Simulation summary

compound, symmetry, case, method, remark, result, experimental value
Cs2RbKI4, P4/mmm, -, G0W0 from r2SCAN (with r2SCAN's spin-orbit coupling added), -, theoretical least direct gap by G0W0 with spin-orbit coupling 5.87 eV; theoretical excess of the least direct gap over the band gap by G0W0 with spin-orbit coupling 0.00 eV, -
YIrP, P-6m2, -, DFT-PBE, -, volume 19 Å³/atom, -
Na2Li4S3, I4/mmm, -, vdW-DF3-opt2, -, density 1.90 g/cm³; energy above competing phases 2 meV/atom, -
Li4Ni3FeO8, P-1, -, r2SCAN+U, -, harmonic heat capacity per volume at 298 K by r2SCAN+U 3.66 MJ/(m³·K), -
Zr5Os, P-3m1, -, "a learned potential, which relaxed it where DFT didn't", -, "volume, as a learned potential alone relaxes it 20.40 Å³ per atom; formation energy, as a learned potential alone relaxes it -0.090 eV per atom; energy above rivals, as a learned potential alone relaxes it 107 meV per atom", -
Sc2Cr2Se3S3, R3, -, r2SCAN+rVV10, -, largest atomic moment 2.85 μB; magnetisation 0.34 T; lead of parallel spins over the best other order 10 meV per magnetic atom, -
demicheleite-(I) (bismuth sulfoiodide), -, -, rev-vdW-DF2, -, formation energy -0.4 eV/atom, "formation enthalpy = -121.7 kJ/mol (powder, 298 K, EMF of concentration cells)"
Ra2CaBr6, P-62m, -, r2SCAN+rVV10, without LO-TO splitting, highest zone-center phonon 150 cm-1, -
NbO2(ClO2), C2, -, r2SCAN+rVV10, -, formation energy -1.5 eV/atom, -
lanthanum disilicide, P6/mmm, -, isotropic Eliashberg theory in r2SCAN, -, superconducting temperature by isotropic Eliashberg theory in r2SCAN 12.7 K, LaSi2 (I41/amd): superconducting temperature = 2.3 K (from the heat capacity)
Ti2B2O, P-6m2, -, DFT-r2SCAN, -, magnetic moment 0.0 μB/atom, -
Ni5Be3H, P4/mmm, -, DFT-r2SCAN, -, resistivity at 300 K 7 μΩ cm, -
BSBr, Cc, -, r2SCAN+D4, -, volume 24 Å³/atom, BSBr (P21/c): volume = 26.09 Å³/atom (diffraction)
Na2Te2O7, Imma, -, r2SCAN+rVV10, -, volume 12 Å³/atom, -
AcAgSn, P63/mmc, -, isotropic Eliashberg theory in r2SCAN, -, superconducting temperature by isotropic Eliashberg theory in r2SCAN 0.0 K, -
NaBiTeS, R3m, -, DFT-r2SCAN, -, theoretical band gap 1.8 eV, -
CsV3O6(SeO3)(TeO3), P63, -, "r2SCAN, harmonic", -, "lowest optical phonon at Γ (negative if imaginary) by r2SCAN 51 cm⁻¹; highest phonon at Γ without the LO shift by r2SCAN 969 cm⁻¹; lowest phonon among the waves that double the cell (negative if imaginary) by r2SCAN 32 cm⁻¹; most imaginary phonon (negative, or 0 if there is none) by r2SCAN 0 cm⁻¹; top of the phonon spectrum by r2SCAN 975 cm⁻¹; mean phonon frequency by r2SCAN 385 cm⁻¹", -
LiAg2Al, Fm-3m, -, DFT-r2SCAN, -, magnetic moment 0.0 μB/atom, -
LiNbS2, R3m, -, r2SCAN+rVV10, -, volume 16 Å³/atom, LiNbS2 (P63/mmc): volume = 15.49 Å³/atom (diffraction)
rhenium sulfide selenide, F-43m, -, r2SCAN+rVV10, -, density 8.80 g/cm³; energy above competing phases -6 meV/atom; cohesive energy 5.17 eV/atom, -
AgPbMgF5, P-1, -, DFT-r2SCAN, -, density 6.80 g/cm³; energy above competing phases 7 meV/atom; cohesive energy 4.16 eV/atom, -
BaBiI, P4/nmm, -, DFT-r2SCAN, -, volume 40 Å³/atom, -
hexagonal Laves phase CaMg2, -, "wavelength: 250, thickness: 10", "PBE, from the optical spectrum", -, plasma energy of the free electrons 4.41 eV, -
TlHS, Pmc21, -, vdW-DF-cx, -, density 6.56 g/cm³, -